DFT results

formula & space group & case & experiment & functional & remark & result \\
\hline
Mn2AlOsO6 & P21/c & - & - & r2SCAN+U & - & density 7.04 g/cm³; energy above competing phases 50 meV/atom \\
MgGaO(PO4) & C2/m & - & - & r²SCAN & - & volume 11.8 Å³ per atom \\
Ni6AuZnN2 & Fm-3m & - & - & r²SCAN & - & net moment 0.05 μB per atom \\
CsTlTiO3 & P21/m & - & - & HSEsol & - & density 6.12 g/cm³; energy above competing phases 25 meV/atom \\
NaSrFeF6 & P212121 & - & volume 14.51 Å³/atom (diffraction) & r²SCAN & - & volume 14.3 Å³ per atom \\
ZnMn2O4 & I41/a & - & ZnMn2O4 (I41/amd): volume 10.80 Å³/atom (diffraction) & r2SCAN+U & - & volume 10.7 Å³ per atom \\
Li3AgMn2S4 & I-4 & - & - & BEEF-vdW & - & net moment 0.00 μB per atom \\
BaSrTc2O6 & P4/mmm & - & - & r²SCAN & - & largest atomic moment 1.45 μB; magnetisation 0.00 T; lead of parallel spins over the best other order -423 meV per magnetic atom \\
Cu(NO3)2 & Cmce & - & Cu(NO3)2 (Pmn21): volume 12.92 Å³/atom (diffraction) & r2SCAN+rVV10 & - & volume 15.7 Å³ per atom \\
LaLuTeSe2 & Cmcm & - & - & r²SCAN & - & volume 29.3 Å³ per atom \\
InAlBr4 & I41/a & - & - & r2SCAN+rVV10 & - & density 3.91 g/cm³; energy above competing phases 20 meV/atom; cohesive energy 3.15 eV/atom \\
Ni3TeO6 & P1 & - & - & r2SCAN+U & - & density 6.24 g/cm³; energy above competing phases 30 meV/atom \\
Ni4Rh3Pt & P-4m2 & - & - & GGA-PBE & - & density 12.01 g/cm³; energy above competing phases 33 meV/atom; cohesive energy 5.22 eV/atom; states at Fermi level 1.77 per eV per atom \\
CsCd4S4Br & P3m1 & - & - & HSE & - & energy of formation -0.93 eV per atom \\
Mn3Co6Ge2Si & P-3m1 & - & - & r²SCAN & - & density 8.49 g/cm³; energy above competing phases 2 meV/atom; cohesive energy 4.55 eV/atom; states at Fermi level 0.29 per eV per atom \\
GaAl3As4 & P-4m2 & start: r²SCAN & Ga0.25Al0.75As (alloy, F-43m): smallest direct gap 2.42 eV (300 K, Schottky barrier photoresponse) & G₀W₀@r2SCAN & - & least direct gap by G0W0 from r2SCAN 2.38 eV; excess of the least direct gap over the band gap by G0W0 from r2SCAN 0.02 eV \\
La2MgCu2 & P4/mbm & - & - & r²SCAN & - & bulk modulus 52 GPa \\
FeSbAs & Pmn21 & - & - & r²SCAN & - & net moment 0.15 μB per atom \\
BaMn2SbP & I4mm & - & - & r²SCAN & - & volume 24.6 Å³ per atom \\
Se2Br3Cl & R3 & - & - & r2SCAN+D4 & - & volume 31.8 Å³ per atom \\
Ho3NiAl3Si2 & P-62m & - & - & GGA-PBE & 4f moments left out & net moment 0.00 μB per atom \\
AgReO4 & I41/a & - & - & evGW0 from PBE & - & least direct gap by evGW0 4.58 eV \\
CsTi2AsTe2 & P4/mmm & u: 4.7, j: 0.2, double counting: fixed, kelvin: 600 & - & PBEsol+DMFT at 600 K with U = 4.7 eV, J = 0.2 eV and a fixed double counting & - & magnetic ions' share of the states at the poorer edge of the gap by DMFT, taken as 0 if there is no gap or a wide band sets it 0.0 % \\
PrOs4Si2 & P42/mnm & - & - & GGA-PBE & - & density 13.98 g/cm³; energy above competing phases 63 meV/atom; states at Fermi level 0.64 per eV per atom \\
Al3MoO6 & R-3 & - & - & r2SCAN+U & - & net moment 0.00 μB per atom \\
CaEu3Ni4 & P3m1 & - & - & r²SCAN & - & density 6.02 g/cm³; energy above competing phases 5 meV/atom; cohesive energy 3.54 eV/atom; states at Fermi level 0.73 per eV per atom \\
ThTa2O7 & C2/m & - & - & HSE & - & theoretical band gap 4.27 eV \\
Rb2LiAlF6 & R-3m & - & - & r²SCAN & - & volume 13.5 Å³ per atom \\
RaNiMn2O6 & Cmcm & - & - & r²SCAN & - & energy of formation -2.14 eV per atom \\
SrGe2Br6 & R3 & - & - & optB88-vdW & - & density 3.94 g/cm³ \\
BaZnS2 & P3121 & - & - & G0W0 with spin-orbit coupling & - & theoretical band gap 4.33 eV \\
ScPtGe & Pnma & - & - & r²SCAN & - & density 9.88 g/cm³; energy above competing phases 31 meV/atom; cohesive energy 5.65 eV/atom; states at Fermi level 0.41 per eV per atom \\